Q: What does DFT (PBEsol) give for Au₂PbP₂ (Cmcm, orthorhombic)?
A: The volume is 20.6 Å³/atom.
Measurements on Au2PbP2 (Cmcm) find a volume of 20.64 Å³/atom (diffraction).